Q: What does DFT-PBE give for InBP2 in #115?
A: The atomic volume is 18 A^3/atom.

Task: estimate the SCAN result for ordered KCl0.5Br0.5 in #123 (P = 1.5 GPa).
Answer: atomic volume 31 A^3/atom

Q: What does DFT-PBEsol give for SrC2N2Se2 in C2/c?
A: The atomic volume is 20 A^3/atom.

Q: What does GFN1-xTB (tight binding) give for CoNi2Si6 in #164 (-4.5% (0001) biaxial strain) (remark: doubtful: it relaxed to a cell whose proportions differ from the given one's by over 8%)?
A: The atomic volume is 16 A^3/atom.

Task: estimate the DFT-PBE result for GaAl3 in C2/m.
Answer: atomic volume 17 A^3/atom

Q: What does DFT-PBEsol give for body-centered cubic Li?
A: The atomic volume is 20 A^3/atom.
As measured, it has a volume of 21.05 Å³/atom (20 K, diffraction).

Task: estimate the CHGNet 0.3.0 (machine-learned potential) result for Sr2TiMoO6 in #87 (-4.5% strain applied along the [100] axis).
Answer: atomic volume 13 A^3/atom

Task: estimate the PET-OMat-S (machine-learned potential) result for Cu in #139.
Answer: atomic volume 12 A^3/atom
In the lab, Cu (Fm-3m) shows a volume of 11.58 Å³/atom (diffraction).

Q: What does SevenNet-0 (machine-learned potential) give for CoRh3 in #65 (remark: doubtful: it relaxed to a cell whose proportions differ from the given one's by over 8%)?
A: The atomic volume is 13 A^3/atom.

Q: What does SevenNet-l3i5 (machine-learned potential) give for Ag2YInS4 in #82?
A: The atomic volume is 27 A^3/atom.

Task: estimate the DFT (LDA) result for TiMoCN in #156.
Answer: atomic volume 10 A^3/atom

Q: What does MACE-MPA-0 (machine-learned potential) give for TaMo5 in #65 (+2% (001) biaxial strain)?
A: The atomic volume is 17 A^3/atom.

Task: estimate the PET-OMat-S (machine-learned potential) result for B2 NiAl in #221 (P = 2 GPa).
Answer: atomic volume 12 A^3/atom
Experiment gives NiAl (Pm-3m) at ambient pressure a volume of 11.96 Å³/atom (diffraction).

Q: What does DFT (LDA) give for CuSn3O4 in P4mm?
A: The atomic volume is 16 A^3/atom.

Task: estimate the DFT-PBEsol result for NiAs-type BiRh.
Answer: atomic volume 21 A^3/atom
Experiment gives BiRh (P63/mmc) a volume of 20.55 Å³/atom (diffraction).

Q: What does PBE+D3(BJ) give for Ga6AlN3As4 in #160 (+2% (0001) biaxial strain)?
A: The atomic volume is 18 A^3/atom.

Q: What does DFT-PBE give for SnC2O6 in C222?
A: The atomic volume is 12 A^3/atom.

Task: estimate the SevenNet-0 (machine-learned potential) result for Sr2ZrSnO6 in #87.
Answer: atomic volume 14 A^3/atom

Task: estimate the DFT (LDA) result for LiInO2 in #92.
Answer: atomic volume 13 A^3/atom

Task: estimate the rSCAN result for Ca3PbS in #221 (P = 1 GPa).
Answer: atomic volume 30 A^3/atom

Q: What does EAM (force field) give for Na in Im-3m (at 2 GPa)?
A: The atomic volume is 33 A^3/atom.
Measurements on Na (Im-3m) at ambient pressure find a volume of 39.49 Å³/atom (293 K, diffraction).

Q: What does DFT-PBEsol give for Pb2ZrSnO6 in P4mm (+1% biaxial strain in the (110) plane)?
A: The atomic volume is 14 A^3/atom.

Q: What does GFN1-xTB (tight binding) give for Pb4SnSe5 in #139?
A: The atomic volume is 25 A^3/atom.

Q: What does DFT-PBEsol give for NiAs-type CrTe (-2% (0001) biaxial strain)?
A: The atomic volume is 20 A^3/atom.
As measured, unstrained CrTe (P63/mmc) has a volume of 21.31 Å³/atom (diffraction).

Q: What does DFT-PBE give for Al2AsSb in P-4m2?
A: The atomic volume is 27 A^3/atom.

Task: estimate the DFT-PBE result for Sr2PbTiO6 in #87.
Answer: atomic volume 14 A^3/atom

Q: What does rev-vdW-DF2 give for Ga2B4N3P3 in #156?
A: The atomic volume is 12 A^3/atom.

Task: estimate the PBE+D3(BJ) result for BiSeI in Pnma (+0.8% uniaxial strain along [010]).
Answer: atomic volume 32 A^3/atom
When unstrained BiSeI (Pnma) is measured, the volume is 32.34 Å³/atom (293 K, diffraction).

Task: estimate the MACE-MPA-0 (machine-learned potential) result for chalcopyrite-type ZnSiP2.
Answer: atomic volume 20 A^3/atom

Q: What does DFT-PBEsol give for WCu in #123 (-3% (001) biaxial strain)?
A: The atomic volume is 13 A^3/atom.

Task: estimate the DFT-PBEsol result for PtFeCo3Ni3 in #99.
Answer: atomic volume 11 A^3/atom

Task: estimate the DFT-r2SCAN result for Ti2CSi in #26.
Answer: atomic volume 12 A^3/atom